DFT results

Task: estimate the PBEsol result for the Au-Al compound AuAl8 [I4/mmm] ((100) in-plane biaxial strain of -1.5%).
Answer: density of states within about 0.2 eV of the Fermi level 0.334 states/eV per atom, energy relative to the unstrained cell 4.331 meV/atom and mean in-plane stress, positive in tension -2.916 GPa

Q: What does HSE06 give for the Ca-Ag-Bi compound CaAgBi [P63mc] (pressurized to 6 GPa)?
A: The calculated band gap is 0.1 eV.

Task: estimate the r2SCAN+SOC result for the Li-Al compound Li7Al [P-1].
Answer: density of states within about 0.2 eV of the Fermi level 0.362 states/eV per atom

Task: estimate the HSE06 result for zirconium molybdenum chromium carbide (Zr2Mo2CrC5) [R3m] (under uniaxial strain of +1% in the [0001] direction).
Answer: calculated band gap 0.0 eV

Q: What does SevenNet-l3i5 (machine-learned potential) give for the Ta-W-Al compound Ta5W4Al [P4/mmm]?
A: The bulk modulus is 245 GPa.

Q: What does rVV10 give for CH4N2S [P21/c] (pressurized to 4 GPa) (remark: doubtful)?
A: The electron effective mass is 1.42 m_e.

Q: What does HSE06 give for Lu2SnO [P4/nmm] (on the lattice of La2SnO)?
A: The calculated band gap is 0.0 eV.

Task: estimate the r2SCAN result for MnFe2Cd [P4/mmm].
Answer: formation energy 0.2 eV/atom

Task: estimate the PBEsol result for the Pd-Au-Tl compound Pd2AuTl [Pm-3m].
Answer: formation energy -0.1 eV/atom

Task: estimate the r2SCAN+SOC result for thallium copper gallium telluride (TlCuGa2Te4) [I-42m].
Answer: calculated band gap 0.0 eV

Q: What does HISS give for PuPt2 [Fd-3m]?
A: The volume is 19 Å³/atom.
When PuPt2 (Fd-3m) is measured, the volume is 18.53 Å³/atom (diffraction).

Task: estimate the PBEsol result for Pd3Ni3Cd2 [Pmmm].
Answer: longitudinal speed of sound in a polycrystal 4.719 km/s, transverse speed of sound in a polycrystal 2.222 km/s and elastic Debye temperature 308.9 K

Q: What does HISS give for the Mn-Pd-Al compound MnPd2Al4 [R-3m] (alternating spin-up and spin-down (10-10) planes)?
A: The calculated band gap is 0.0 eV.

Q: What does SevenNet-l3i5 (machine-learned potential) give for the Fe-Co-Pt-Ni compound Fe5Co2Pt2Ni [P4mm]?
A: The lowest optical phonon at the zone centre (negative if imaginary) is 36.45 cm⁻¹.

Q: What does r2SCAN give for scandium tungsten nitride (ScWN3) [R3c] (remark: doubtful)?
A: The hole mass (harmonic mean over directions) is 1.385 m_e.

Task: estimate the HSE03 result for HfZr2S3Se3 [Cm] ((001) in-plane biaxial strain of +1.6%).
Answer: calculated smallest direct gap 1.457 eV